Simulation summary

| crystal | symmetry | system | measured | functional | remark | result |
|---|---|---|---|---|---|---|
| Hg1 Mg1 Te2 | No. 160 | - | - | r2SCAN+rVV10 | - | largest eigenvalue of κ_lat (r2SCAN, phonon BTE, T = 300 K) 1.77 W/m-K; ΔκL/κL from natural to isotopically pure composition (r2SCAN+vdW, 300 K) 0.8 % |
| As4 Si2 Sr3 | No. 15 | - | - | r2SCAN | - | largest eigenvalue of κ_lat (r2SCAN, phonon BTE, T = 300 K) 3.83 W/m-K |
| B2 O6 Sr3 | No. 58 | temperature: 300 | - | r2SCAN | - | largest eigenvalue of κ_lat (r2SCAN, phonon BTE, T = 300 K) 3.15 W/m-K; average lattice thermal conductivity κL at 300 K without isotope scattering (Boltzmann transport equation, r2SCAN) 3.24 W/m-K; four-phonon scattering rate of heat-carrying phonons normalized to their total rate at 300 K (Boltzmann equation, r2SCAN functional) 8.0 %; phonon MFP at 50% of cumulative κL at 300 K from the Boltzmann transport equation with r2SCAN 17.6 nm; aa component of the lattice thermal conductivity tensor at 300 K (BTE with r2SCAN force constants) 2.95 W/m-K; lattice thermal conductivity along the b axis at 300 K (BTE, r2SCAN) 3.10 W/m-K |
| I4 Nb1 | No. 36 | - | - | r2SCAN+rVV10 | - | largest eigenvalue of κ_lat (r2SCAN, phonon BTE, T = 300 K) 2.83 W/m-K |
| 2H-CuAlO2 | - | - | - | r2SCAN | - | largest eigenvalue of κ_lat (r2SCAN, phonon BTE, T = 300 K) 78.62 W/m-K |
| Cd4 Se5 Zn1 | No. 160 | - | - | r2SCAN+rVV10 | - | largest eigenvalue of κ_lat (r2SCAN, phonon BTE, T = 300 K) 4.22 W/m-K |
| Ba1 Li2 Si1 Te4 | No. 121 | - | - | r2SCAN | - | largest eigenvalue of κ_lat (r2SCAN, phonon BTE, T = 300 K) 2.10 W/m-K |
| TiSn9O20 | C2/m | - | - | r2SCAN | - | largest eigenvalue of κ_lat (r2SCAN, phonon BTE, T = 300 K) 28.06 W/m-K |
| Mg1 O2 Zn1 | No. 33 | temperature: 300 | - | r2SCAN | - | largest eigenvalue of κ_lat (r2SCAN, phonon BTE, T = 300 K) 26.91 W/m-K; average lattice thermal conductivity κL at 300 K without isotope scattering (Boltzmann transport equation, r2SCAN) 26.32 W/m-K; four-phonon scattering rate of heat-carrying phonons normalized to their total rate at 300 K (Boltzmann equation, r2SCAN functional) 5.5 %; phonon MFP at 50% of cumulative κL at 300 K from the Boltzmann transport equation with r2SCAN 160.7 nm; aa component of the lattice thermal conductivity tensor at 300 K (BTE with r2SCAN force constants) 23.62 W/m-K; lattice thermal conductivity along the b axis at 300 K (BTE, r2SCAN) 24.27 W/m-K |
| CdZn4S5 | P3m1 | - | - | r2SCAN | - | largest eigenvalue of κ_lat (r2SCAN, phonon BTE, T = 300 K) 13.09 W/m-K |
| Al1 Ga1 Sb2 | No. 160 | - | - | r2SCAN | - | largest eigenvalue of κ_lat (r2SCAN, phonon BTE, T = 300 K) 42.00 W/m-K |
| Ag2 Ba1 S4 Sn1 | No. 23 | - | - | r2SCAN+rVV10 | - | largest eigenvalue of κ_lat (r2SCAN, phonon BTE, T = 300 K) 1.02 W/m-K |
| Ca3 Se4 Sn1 | No. 123 | - | - | r2SCAN+rVV10 | - | largest eigenvalue of κ_lat (r2SCAN, phonon BTE, T = 300 K) 5.28 W/m-K |
| B2 C2 Mg1 | No. 58 | - | - | r2SCAN | - | largest eigenvalue of κ_lat (r2SCAN, phonon BTE, T = 300 K) 82.26 W/m-K |
| Ga4 Ge1 Sb2 Te1 | No. 82 | temperature: 300 | - | r2SCAN | - | largest eigenvalue of κ_lat (r2SCAN, phonon BTE, T = 300 K) 13.96 W/m-K; average lattice thermal conductivity κL at 300 K without isotope scattering (Boltzmann transport equation, r2SCAN) 13.55 W/m-K; four-phonon scattering rate of heat-carrying phonons normalized to their total rate at 300 K (Boltzmann equation, r2SCAN functional) 9.7 %; phonon MFP at 50% of cumulative κL at 300 K from the Boltzmann transport equation with r2SCAN 130.8 nm; aa component of the lattice thermal conductivity tensor at 300 K (BTE with r2SCAN force constants) 13.96 W/m-K; lattice thermal conductivity along the b axis at 300 K (BTE, r2SCAN) 13.96 W/m-K |
| B1 C1 Li1 | No. 194 | - | - | r2SCAN+rVV10 | - | largest eigenvalue of κ_lat (r2SCAN, phonon BTE, T = 300 K) 132.71 W/m-K |
| PbSnS2 | P21/m | temperature: 300 | PbSnS2 (alloy, Pnma): thermal conductivity 1.16 W/(m K) (in the basal plane, 295 K) | r2SCAN+rVV10 | - | largest eigenvalue of κ_lat (r2SCAN, phonon BTE, T = 300 K) 2.74 W/m-K; average lattice thermal conductivity κL at 300 K without isotope scattering (Boltzmann transport equation, r2SCAN) 1.79 W/m-K; four-phonon scattering rate of heat-carrying phonons normalized to their total rate at 300 K (Boltzmann equation, r2SCAN functional) 9.4 %; phonon MFP at 50% of cumulative κL at 300 K from the Boltzmann transport equation with r2SCAN 11.3 nm; aa component of the lattice thermal conductivity tensor at 300 K (BTE with r2SCAN force constants) 0.88 W/m-K; lattice thermal conductivity along the b axis at 300 K (BTE, r2SCAN) 2.74 W/m-K |
| Zn3BeS4 | R3m | - | - | r2SCAN+rVV10 | - | largest eigenvalue of κ_lat (r2SCAN, phonon BTE, T = 300 K) 21.20 W/m-K |
| AgZnGaTe3 | C2221 | temperature: 300 | - | r2SCAN | - | largest eigenvalue of κ_lat (r2SCAN, phonon BTE, T = 300 K) 3.19 W/m-K; average lattice thermal conductivity κL at 300 K without isotope scattering (Boltzmann transport equation, r2SCAN) 2.86 W/m-K; four-phonon scattering rate of heat-carrying phonons normalized to their total rate at 300 K (Boltzmann equation, r2SCAN functional) 19.6 %; phonon MFP at 50% of cumulative κL at 300 K from the Boltzmann transport equation with r2SCAN 126.4 nm; aa component of the lattice thermal conductivity tensor at 300 K (BTE with r2SCAN force constants) 2.42 W/m-K; lattice thermal conductivity along the b axis at 300 K (BTE, r2SCAN) 2.89 W/m-K |
| Ga4 Sb2 Se1 Sn1 | No. 121 | - | - | r2SCAN | - | largest eigenvalue of κ_lat (r2SCAN, phonon BTE, T = 300 K) 10.33 W/m-K; increase in κL from natural abundance to isotopically pure at 300 K in r2SCAN 1.74 % |
| Mn2CrSbO6 | R3 | temperature: 300 | - | r2SCAN | without scattering by spins | largest eigenvalue of κ_lat (r2SCAN, phonon BTE, T = 300 K) 9.50 W/m-K; average lattice thermal conductivity κL at 300 K without isotope scattering (Boltzmann transport equation, r2SCAN) 8.32 W/m-K; aa component of the lattice thermal conductivity tensor at 300 K (BTE with r2SCAN force constants) 9.50 W/m-K; lattice thermal conductivity along the b axis at 300 K (BTE, r2SCAN) 9.50 W/m-K; κph ∥ c (300 K, BTE, r2SCAN) 5.92 W/m-K |
| Al1 Ga1 P2 | No. 115 | - | - | r2SCAN | - | largest eigenvalue of κ_lat (r2SCAN, phonon BTE, T = 300 K) 57.28 W/m-K |
| ilmenite-type MgSnO3 | R-3 | - | - | r2SCAN | - | largest eigenvalue of κ_lat (r2SCAN, phonon BTE, T = 300 K) 14.08 W/m-K |
| Hf1 O6 Si2 | No. 136 | temperature: 300, grain: 20 | - | r2SCAN | - | largest eigenvalue of κ_lat (r2SCAN, phonon BTE, T = 300 K) 8.69 W/m-K; average lattice thermal conductivity κL at 300 K without isotope scattering (Boltzmann transport equation, r2SCAN) 8.27 W/m-K; four-phonon scattering rate of heat-carrying phonons normalized to their total rate at 300 K (Boltzmann equation, r2SCAN functional) 4.1 %; phonon MFP at 50% of cumulative κL at 300 K from the Boltzmann transport equation with r2SCAN 14.4 nm; aa component of the lattice thermal conductivity tensor at 300 K (BTE with r2SCAN force constants) 7.98 W/m-K; lattice thermal conductivity along the b axis at 300 K (BTE, r2SCAN) 7.98 W/m-K |
| Cu3 Se2 Ta1 Te2 | No. 35 | - | - | r2SCAN | - | largest eigenvalue of κ_lat (r2SCAN, phonon BTE, T = 300 K) 4.35 W/m-K |
| Li2InAlTe4 | I-4 | - | - | r2SCAN+rVV10 | - | largest eigenvalue of κ_lat (r2SCAN, phonon BTE, T = 300 K) 5.33 W/m-K |
| CuAu-type CuInS2 | - | - | - | r2SCAN | - | largest eigenvalue of κ_lat (r2SCAN, phonon BTE, T = 300 K) 10.00 W/m-K |
| rhombohedral Bi2Te3 | R-3m | temperature: 300, grain: 20 | thermal conductivity 2 W/(m K) (single crystal, 2.3e+19 carriers per cm³, in the basal plane, 300 K, n-type) | r2SCAN+rVV10 | - | largest eigenvalue of κ_lat (r2SCAN, phonon BTE, T = 300 K) 2.21 W/m-K; average lattice thermal conductivity κL at 300 K without isotope scattering (Boltzmann transport equation, r2SCAN) 1.73 W/m-K; four-phonon scattering rate of heat-carrying phonons normalized to their total rate at 300 K (Boltzmann equation, r2SCAN functional) 8.9 %; phonon MFP at 50% of cumulative κL at 300 K from the Boltzmann transport equation with r2SCAN 24.2 nm; aa component of the lattice thermal conductivity tensor at 300 K (BTE with r2SCAN force constants) 2.21 W/m-K; lattice thermal conductivity along the b axis at 300 K (BTE, r2SCAN) 2.21 W/m-K |
| O1 Se1 Sr1 Zn1 | No. 186 | - | - | r2SCAN+rVV10 | - | largest eigenvalue of κ_lat (r2SCAN, phonon BTE, T = 300 K) 6.16 W/m-K |
| Sb2S3 | Pnma | - | - | r2SCAN+rVV10 | - | largest eigenvalue of κ_lat (r2SCAN, phonon BTE, T = 300 K) 2.65 W/m-K |
| ilmenite NaBiO3 | - | - | - | r2SCAN | - | largest eigenvalue of κ_lat (r2SCAN, phonon BTE, T = 300 K) 6.50 W/m-K |
| Be1 Hg4 In2 Te8 | No. 119 | - | - | r2SCAN+rVV10 | - | largest eigenvalue of κ_lat (r2SCAN, phonon BTE, T = 300 K) 0.64 W/m-K |